Computed values

Mo3InTe3 [P63/m], +0.5% biaxial strain in the (11-20) plane by PBEsol -> volume 24.7 Å³ per atom
In₃GaN₄ [Pm] by r2SCAN -> shortest distance from Ga to its first shell of neighbours 1.947 Å, longest distance from Ga to its first shell of neighbours 2.034 Å
VFe2Al [Fm-3m], -1% biaxial strain in the (110) plane by SevenNet-l3i5 (machine-learned potential) -> energy relative to the unstrained cell 1.926 meV/atom, mean in-plane stress, positive in tension -2.702 GPa
CaIn₂ [P6₃/mmc], (10-10)-plane biaxial strain: +0.5% by PET-OMat-S (machine-learned potential) -> volume 28.0 Å³ per atom
erniggliite (Tl₂As₂SnS₆) by r2SCAN -> computed smallest direct gap 1.479 eV [experimental value: band gap 1.68 eV (powder, diffuse reflectance)]
KBiNb₂O₆ [P4/mmm], at a pressure of 10 GPa by PBE -> lattice constant a 3.970 Å, lattice constant c 8.015 Å, density 6.965 g/cm³, mean distance to the nearest neighbour 2.148 Å, shortest distance from Bi to its first shell of neighbours 2.800 Å, longest distance from Bi to its first shell of neighbours 2.807 Å
Ti₅C₂N₃ [C2/m] by GFN1-xTB (tight binding) -> volume 9.5 Å³ per atom
Zr₃GeO₈ [I-42m], uniaxial [100] strain of -1% by rigid-ion Morse (force field) -> volume 11.3 Å³ per atom [experimental value: unstrained Zr3GeO8 (I-42m): volume 10.91 Å³/atom (diffraction)]
Ge₃Si₅ [Cm] by r2SCAN -> lattice constant a 14.17 Å, lattice constant b 3.904 Å, lattice constant c 6.392 Å, density 3.391 g/cm³, mean distance to the nearest neighbour 2.363 Å, β of the conventional cell 97.01 °
Ga₆P₅As [Pmm2], (100)-plane biaxial strain: +0.8% by HSE06@PBE -> computed band gap 1.92 eV
In₄TeSeS₂, 2D sheet by SevenNet-l3i5 (machine-learned potential) (remark: without LO-TO splitting) -> highest zone-center phonon frequency 257 cm⁻¹
Hf2SnNbO8 [Amm2] by PBEsol -> formation energy -2.78 eV per atom